DFT results

HSE06 predicts that MgCdSe2 in P-4m2 (+0.75% (100) biaxial strain) has a computed energy gap of 2.29 eV.
PBEsol predicts that Ca2SnSe2S2 in Pbam has a B_0 of 53 GPa.
mBEEF predicts that SrMgZnAl in F-43m (under 1.5 GPa pressure) has a density of states within about 0.2 eV of the Fermi energy of 0.314 states/eV per atom and an average band velocity magnitude at E_F of 9.067 10⁵ m/s.
PBEsol predicts that AuInSn in P63mc has an enthalpy of formation of -0.15 eV per atom.
r2SCAN predicts that HfPdCoSi2 in I-4m2 has an ab-plane electron-phonon resistivity at 300 K of 39.87 micro-ohm cm, a phonon-limited electrical resistivity ρ_c at 300 K of 12.14 micro-ohm cm, an electron-phonon coupling parameter of 0.352 and an electron mean free path λ (300 K) of 6.513 nm.
PBEsol+DMFT gives Ca2ZnNi2 in Immm a largest persistent d-electron local moment in the paramagnet of 0.042 Bohr magnetons, a largest unscreened (instantaneous) d-shell local moment of 0.882 Bohr magnetons and a quasiparticle mass enhancement 1/Z of 1.165.
HISS gives AuSnSb2 in Cmmm a lowest zone-center optical phonon frequency (negative if imaginary) of -53.03 cm^-1.
HISS+SOC predicts that Hf2GaN in R3m has a density of states within about 0.2 eV of the Fermi energy of 0.277 states/eV per atom and an average band velocity magnitude at E_F of 6.287 10⁵ m/s.
PET-MAD-S 1.6 (machine-learned potential) predicts that Mg4LaSi3 in P4/mmm (remark: without LO-TO splitting) has a highest-frequency Γ mode without LO–TO splitting of 397 cm^-1.
HSE06 gives Hf2PbC in P63/mmc (+1.5% (0001) biaxial strain) a density of states within about 0.2 eV of the Fermi energy of 0.319 states/eV per atom, an elastic strain energy of 7.900 meV/atom and a mean biaxial stress (tension positive) of 4.553 GPa.
HSE06 gives Zn2C3 in C2/m an enthalpy of formation of 0.60 eV per atom.
r2SCAN predicts that Ba2MgS3 in P-3m1 has an average electron effective mass of 0.46 m_e.
Experimentally, GaP (zincblende, F-43m) at ambient pressure has a highest zone-centre phonon of 365 cm⁻¹ (quoted experimental phonon frequency). PBEsol+D4 predicts that wurtzite GaP in P63mc (under 2 GPa pressure) (remark: without LO-TO splitting) has a highest-frequency Γ mode without LO–TO splitting of 387 cm^-1.
Experimentally, unstrained ZrO2 (tetragonal, P42/nmc) has a highest zone-centre phonon of 648 cm⁻¹ (powder, Raman spectroscopy). PBEsol gives tetragonal ZrO2 ([100]–[001] shear strain: +4.5%) (remark: without LO-TO splitting) a highest-frequency Γ mode without LO–TO splitting of 641 cm^-1.
vdW-DF-cx predicts that IrZn6 in Fm-3m has a density of states within about 0.2 eV of the Fermi energy of 0.303 states/eV per atom.
r2SCAN gives EuCu2Sn2 in C2/m (on the lattice of CaCu2Sn2) (remark: without LO-TO splitting) a highest-frequency Γ mode without LO–TO splitting of 214 cm^-1.
r2SCAN0 predicts that Cd5PbSSe5 in R3 has a computed minimum direct band gap of 2.781 eV.
Experimentally, SnS2 (P-3m1) has a band gap of 2.31 eV. DD-RSH-CAM predicts that 2H-SnS2 has a computed energy gap of 2.52 eV.
HSE06 predicts that InGa4P3Sb2 in R3m has an average volume per atom of 24.7 A^3/atom.
PET-OMat-S (machine-learned potential) gives NiAg2 in I4/mmm (remark: without LO-TO splitting) a highest-frequency Γ mode without LO–TO splitting of 203 cm^-1.
PET-OMAD-S (machine-learned potential) predicts that VAu in Cmmm has a lowest zone-center optical phonon frequency (negative if imaginary) of 35.83 cm^-1.
MACE-MPA-0 (machine-learned potential) predicts that ZnAlGaO4 in Imma has an excess enthalpy over a mechanical mixture of Fd-3m ZnGa2O4 and Fd-3m ZnAl2O4 of 9.661 meV/atom.
vdW-DF3-opt1 predicts that Zr2S3Se in Pm has a VRH shear modulus G of 25.29 GPa, an E_VRH of 61.65 GPa and a Hill-averaged Poisson ratio of 0.219.
Experimentally, Sr2Ag2NiO2Se2 (I4/mmm) has a = 4.094 Å (powder). PBEsol predicts that Sr2Ag2NiO2Se2 in I4/mmm has an a-axis lattice constant of 3.957 Å, a lattice parameter c of 19.96 Å, a ρ of 6.797 g/cc and an average distance from each atom to its closest neighbor of 2.450 Å.